Calculated properties

DFT-PBEsol predicts that Zr₃VS₈ (R3̄m) has a computed band gap E_g of 0.0 eV. DFT-PBEsol predicts that Sc₄FeGa₃ (P4/mmm) has a bulk modulus of 96 GPa. DFT (LDA) gives a (001) slab of V₂TiMoO₈ (Immm) (9.8 Å thick layer) a work function Φ of 5.2 eV. rVV10 predicts that a Hf atom occupying a Zr lattice site (site 2 of 2) in Zr₂WMoS₈ (Pm) (1 out of 8) has a density of states within about 0.4 eV of the Fermi energy of 0.598 states/eV per atom. DFT-PBEsol predicts that a (110) slab of Ta₂AuAl (P4mm) (10.1 Å thick layer) has a density of states within about 0.2 eV of the Fermi energy of 0.672 states/eV per atom. DFT-HSE06 predicts that Ba₂FeSe (P2₁/m) has a magnetization M of 0.6 Bohr magnetons per atom. mBEEF predicts that a (001) slab of Na₂Cu₂ZrS₄ (C2/m) (19.5 Å thick layer) (remark: doubtful: it includes the strain energy of another functional's geometry) has a surface energy γ of 0.3 J/m^2. DFT-HSE06 gives Ta substituting for Ti in HfTiMoSi6 (P2) (1 in 4) a density of states within about 0.4 eV of the Fermi energy of 0.218 states/eV per atom. DFT-HSE06 gives a Pt atom occupying an Ag lattice site (next to 2 Ag, 4 Al and 6 Zn) in Ag₃Zn₄Al₂ (C2/m) (1 out of 12) (remark: doubtful) a ΔE_sub of -2.1 eV. r2SCAN+SOC gives a neutral Ba vacancy defect in BaRhAl₆ (P4/mmm) (supercell of 32 atoms) a density of states within about 0.4 eV of the Fermi energy of 0.402 states/eV per atom. DFT-PBEsol gives the (0001) surface of Ba3MnN3 (P63/m) (5.4 Å film) a surface energy γ of 0.5 J/m^2. DFT-PBEsol predicts that a neutral Au vacancy defect (5-fold site) in Ba₂PdAu₃Zn₄ (P4̄m2) (30-atom supercell, elemental reference states) has an energy of formation of 1.5 eV. HISS predicts that a (010) slab of LiVTiSe₄ (Cm) (3.5 Å thick layer) has a computed band gap E_g of 2.4 eV. DFT (LDA) predicts that a neutral Ca vacancy defect in Ca₂Pt₇CuP₃ (I4̄m2) (26-atom supercell, elemental reference states) (remark: doubtful: it includes the strain energy of another functional's geometry) has an energy of formation of 4.9 eV. DFT (LDA) predicts that a (010) slab of Ti₂Ni (Cmcm) (8.6 Å thick layer) has a work function Φ of 3.5 eV. DFT-HSE06 gives a (100) slab of InGaTe₃ (C2) (12.8 Å thick layer) an electron affinity (EA) of 4.4 eV. r2SCAN+rVV10 predicts that LaMnF5 (C2/c) (remark: not the ground state) has a computed largest energy gap near the Fermi level of 2.928 eV and a computed energy gap between occupied and unoccupied states of 2.928 eV. DFT-PBEsol gives a neutral Au vacancy defect (site 2 of 2) in Sr₂Au₆AgZn (C2/m) (30-atom supercell, elemental reference states) an energy of formation of 1.0 eV. DFT-r2SCAN gives TaRuRh₂ (Cmcm) a volume of 14 Å³/atom. HSEsol gives a (112̄0) slab of KLi₂LuSb₂ (P3̄m1) (6.9 Å thick layer) a computed E_g^dir of 1.504 eV. WC gives Ba₂CoWO₆ (Fm3̄m) a volume of 13 Å³/atom. As measured, Ba2CoWO6 (Fm-3m) has a volume of 13.33 Å³/atom (diffraction). LAK predicts that a neutral Mo-on-Zr antisite in Zr2MoRh (Fm-3m) (32-atom cell) (remark: doubtful) has a density of states within about 0.4 eV of the Fermi energy of 0.601 states/eV per atom. DFT-HSE06 gives the (10-10) surface of In2PSb (P-3m1) (3.4 Å film) (remark: doubtful: it includes the strain energy of another functional's geometry) a surface energy γ of 0.4 J/m^2. DFT-HSE06 gives a neutral P vacancy (site 2 of 4) in GaAlB2P4 (Pm) (64-atom cell) a computed largest energy gap near the Fermi level of 0.438 eV, a computed energy gap between occupied and unoccupied states of 0.022 eV, a total spin moment per cell of 1 μB and a largest single-site spin moment (m_max) of 0.197 μB.